## In3Ca2 (No. 43), (100) facet, 8.1 Å film
PBEsol results
specific surface energy: 0.74 J/m²

## MoCaSiO5 (No. 15), neutral O vacancy (site 3 of 3), 32-atom cell
PBEsol results
remark: doubtful: the moment doesn't fit the electron count, so bands are partly filled on this k-mesh
net spin magnetic moment per cell: 6.667 μB
largest single-site spin moment (m_max): 0.951 μB

## Al2Ni2PtCo (No. 99)
PBEsol results
minimum optical phonon frequency ω_min at the Γ point (imaginary modes negative): 115.4 cm⁻¹

## AlAg2Y3 (No. 123)
r2SCAN results
a-axis length: 3.604 Å
c-axis length: 10.96 Å

## S (P3221)
vdW-DF3-opt1 results
Voigt–Reuss–Hill shear modulus: 10.13 GPa
Hill-averaged Young's modulus: 25.89 GPa
ν (Hill average): 0.278
longitudinal wave speed cL in a polycrystal: 3.765 km/s
vt (polycrystal): 2.088 km/s
ΘD (elastic): 243.8 K
experimental value: S (Fddd): Young's modulus = 19.5 GPa, Debye temperature = 180 K (calorimetric, from specific heat between half and 1.5 times theta); S (amorphous, glassy): Poisson's ratio = 0.379 (273 K); S (orthorhombic, Fddd): shear modulus = 5.3 GPa (single crystal, 298 K, isotropic aggregate value)

## Rh3BaB2 (No. 191), Au at the Rh position, 1 in 18
PBEsol results
substitution energy E_sub: 1.59 eV

## IrSn (P-3m1), Pt substituting for Ir, 1 in 18
GAM results
N(E) within ~0.4 eV of EF: 0.413 states/eV per atom

## L12 FePd3 (Pm-3m), Mo substituting for Fe, 1 in 8
r²SCAN+rVV10 results
remark: doubtful
net spin magnetic moment per cell: 32.69 μB

## In3Se4 (R-3m), sheet, 1 layer
r²SCAN+D3(BJ) results
nearest-neighbor distance averaged over all atoms: 2.724 Å
vertical height h between the lowest and highest atoms: 9.755 Å
a-axis length: 3.988 Å

## TiIr (P4/mmm)
HSE06 results
N(E) within ~0.4 eV of EF: 0.615 states/eV per atom

## MgSr2P2 (No. 36)
PBEsol results
calculated bandgap: 1.18 eV

## AgV2O6 (No. 2)
LDA results
calculated largest energy gap near the Fermi level: 1.164 eV
calculated E_gap (HOMO-LUMO): 0.270 eV

## AgBaSb, (100)-oriented film, about 7 Å thick (on the ordered crystal's own axes), with Au for the outermost Ag
PBEsol results
nearest-neighbor distance averaged over all atoms: 2.915 Å
vertical height h between the lowest and highest atoms: 5.392 Å
dNN between a substituted site and the rest of the film: 2.689 Å

## Hf3Si2 (No. 127), Sb at the Si position, 1 in 12
HSE12 results
N(E) within ~0.4 eV of EF: 0.426 states/eV per atom

## PdRuLa2 (No. 225), (110) facet, 10.1 Å film
mBEEF results
calculated bandgap: 0.00 eV

## titanite-type CaGe2O5 (No. 15), Bi at the Ca position, 1 in 4
LDA results
calculated largest energy gap near the Fermi level: 2.618 eV
calculated E_gap (HOMO-LUMO): 0.000 eV

## chalcopyrite-type zinc tin phosphide, Lu at the Sn position, 1 in 10
r²SCAN+SOC results
remark: doubtful: it includes the strain energy of another functional's geometry
substitution energy E_sub: -0.86 eV

## W3Ta2 (No. 123)
PET-OMAD-S (machine-learned potential) results
mean atomic volume: 16.4 Å^3/atom

## LaRbS2 (No. 166), (11-20) facet, 4.3 Å film
r2SCAN results
EA: 1.51 eV

## PdCuSn2 (P-3m1), (11-20) surface, 4.1 Å film
N12 results
remark: doubtful: it includes the strain energy of another functional's geometry
specific surface energy: 0.92 J/m²

## cubic SrRuO3 (Pm-3m)
r2SCAN results
mean atomic volume: 12.2 Å^3/atom
experimental value: SrRuO3 (Pnma): volume = 12.08 Å³/atom (diffraction)

## SnZrS2Se2 (No. 12), nanosheet, 1 layer
MACE-MPA-0 (machine-learned potential) results
remark: doubtful: it includes the strain energy of another functional's geometry
formation energy from the elements: -0.85 eV/atom

## Cu2LiCsBr4 (No. 23)
HSE06 results
formation energy from the elements: -1.21 eV/atom

## Hf5N4 (No. 87), (001) facet, 9.1 Å film
r2SCAN results
N(E) within ~0.2 eV of EF: 0.392 states/eV per atom

## CoLaSrH6 (No. 216)
WC results
N(E) within ~0.4 eV of EF: 0.375 states/eV per atom
largest single-site spin moment (m_max): 0.001 μB

## Ru2O5 (C2/c), P substituting for O (site 2 of 3), 1 in 20
r2SCAN results
a-axis length: 12.27 Å
lattice parameter b: 4.565 Å
c-axis length: 5.477 Å
mean dopant-site bond length (CN = 2): 1.605 Å
relative change in volume per atom: 2.513 %

## PbIn2HgCl4 (No. 12)
r²SCAN+SOC results
harmonic average of the effective mass of holes over crystal directions: 0.798 mₑ

## beta-tellurium monoiodide, Bi at the Te position (5-fold site), 1 in 12
LDA results
net spin magnetic moment per cell: 1 μB
largest single-site spin moment (m_max): 0.150 μB

## ZnHgTe2 (No. 21), neutral Te self-interstitial, 24-atom cell, from the pure elements
PBEsol results
remark: doubtful: the cell may not be fully relaxed
formation enthalpy: 1.90 eV

## In4Se3S (No. 10), nanosheet, 2 layers
HSE06+D3 results
nearest-neighbor distance averaged over all atoms: 2.595 Å
vertical height h between the lowest and highest atoms: 13.79 Å
mean spacing of neighbouring layers: 8.492 Å

## NiMo2 (No. 140)
MACE-MPA-0 (machine-learned potential) results
minimum optical phonon frequency ω_min at the Γ point (imaginary modes negative): 76.86 cm⁻¹

## BiMnS2Br (No. 12), (100) facet, 12.5 Å film
r2SCAN results
remark: not the ground state
EA: 3.85 eV